{"formula": "In", "case": "film with its surfaces parallel to the (001) planes, ~9 Å thick, outermost In replaced by Al", "xc": "GGA-PBEsol", "remark": "doubtful", "density of states within about 0.2 eV of the Fermi level [states/eV per atom]": 0.364}
{"formula": "MnP-type ZrTe (0 1 0) surface", "sg": "Pnma", "case": "5.6 Å thick film", "xc": "DFT-LDA", "density of states within about 0.2 eV of the Fermi level [states/eV per atom]": 0.985}
{"formula": "Ni₂GeSi (0 1 0) surface", "sg": "Pmc2₁", "case": "11.3 Å thick film", "xc": "GGA-PBE", "density of states within about 0.2 eV of the Fermi level [states/eV per atom]": 0.515}
{"formula": "Sr₃Fe₂O₅", "sg": "Immm", "xc": "r²SCAN", "density of states within about 0.2 eV of the Fermi level [states/eV per atom]": 0.248, "spin polarisation near the Fermi level [%]": -43.91, "largest spin moment on one atom [μB]": 2.901, "measured": "ordered moment 2.76 μB (for Fe, at 1.4 K, by neutron diffraction, on a powder)"}